formula; symmetry; case; theory; remark; result; observed
Bi; Im-3m; -; PBE+D3(BJ); doubtful: it includes the strain energy of another functional's geometry; energy relative to the Cmce structure 41.82 meV/atom; -
NbWS4; P-6m2, No. 187; -1% biaxial strain in the (0001) plane; DFT (LDA); -; volume 17.3 Å³/atom; -
molybdenum(IV) sulfide; -; sheet; optB86b-vdW; -; ionization energy 6.09 eV; -
SnC7; Pmm2, No. 25; at 2 GPa; DFT-PBEsol; -; "lattice constant a 2.713 Å; lattice constant b 5.694 Å; lattice constant c 3.973 Å; density 5.485 g/cm³; mean distance to the nearest neighbour 1.644 Å; mean distance from the C site to its 4 nearest neighbours 1.686 Å"; -
GePb3C3Sn; Pm; +1% biaxial strain in the (100) plane; DFT-PBEsol; -; volume 21.0 Å³/atom; -
Ga2Al3Sb5; Imm2, No. 44; -2.25% biaxial strain in the (100) plane; DFT (r2SCAN); -; "lattice constant a 4.425 Å; lattice constant b 21.30 Å; lattice constant c 6.020 Å; density 4.852 g/cm³; mean distance to the nearest neighbour 2.626 Å; shortest distance from Ga to its first shell of neighbours 2.616 Å"; -
ZrGa2-type TiAl2; -; +0.75% uniaxial strain along [001]; PET-OMat-S (machine-learned potential); without LO-TO splitting; highest zone-center phonon frequency 345 cm-1; -
CrMoO6; P4/mbm, No. 127; -; DFT (r2SCAN); -; formation energy -1.58 eV/atom; -
Mn2FeNi5; Pmmm, No. 47; -; PET-OMat-S (machine-learned potential); without LO-TO splitting; highest zone-center phonon frequency 291 cm-1; -
HgZn5S5Te; P3m1, No. 156; -; MACE-MPA-0 (machine-learned potential); -; formation energy -0.63 eV/atom; -
AlBN2; Amm2; at 1.5 GPa; DFT (r2SCAN); -; hole mass (harmonic mean over directions) 1.603 m_e; -
FeB-type titanium monosilicide; -; -1.6% uniaxial strain along [010]; PET-OMat-S (machine-learned potential); -; "energy relative to the unstrained cell 2.305 meV/atom; uniaxial stress, positive in tension -3.020 GPa"; -
ferroelectric orthorhombic hafnium dioxide; -; -; DFT-PBEsol; -; mean electron effective mass 1.84 m_e; -
Ga4TeSe3; P3m1, No. 156; -; PBE+D3(BJ); -; volume 25.9 Å³/atom; -
CoPt3GeSi3; Pm, No. 6; -0.75% uniaxial strain along [100]; PET-OMat-S (machine-learned potential); -; volume 14.7 Å³/atom; -
cubic strontium titanium oxide; -; +0.5% uniaxial strain along [111]; rigid-ion Morse (force field); -; volume 12.1 Å³/atom; unstrained SrTiO3 (Pm-3m): volume 11.91 Å³/atom (diffraction)
GeSi2O6; C222; on the lattice of SnSi2O6; DFT-PBE; -; "mean distance to the nearest neighbour 1.675 Å; mean distance from the Ge site to its 4 nearest neighbours 1.792 Å"; -
D022 TiAl3; I4/mmm; -2.4% uniaxial strain along [110], other dimensions held; DFT-PBE; -; calculated band gap 0.00 eV; unstrained TiAl3 (phase not stated): band gap 0 eV (metallic, no gap)
RhAl3; R-3m, No. 166; -; DFT (r2SCAN); -; "density of states within about 0.2 eV of the Fermi level 0.432 states/eV per atom; mean Fermi velocity 6.271 10⁵ m/s"; -
Ge2SSe; R3m, No. 160; -; DFT (LDA); -; formation energy -0.29 eV/atom; -
Ba2ZrSnO6; Fm-3m, No. 225; -; DFT-PBE; -; formation energy -2.76 eV/atom; -
bismuth iron oxide; R3c, No. 161; -; PET-OMat-S (machine-learned potential); not the ground state; energy relative to the C2/m structure -18.29 meV/atom; -
In3AlN4; R3m, No. 160; -; DFT-PBEsol; -; volume 14.2 Å³/atom; -
CaCu5-type NdPt5; -; -; DFT-PBEsol; -; "density of states within about 0.2 eV of the Fermi level 1.863 states/eV per atom; spin polarisation near the Fermi level 63.20 %; largest spin moment on one atom 2.989 μB"; -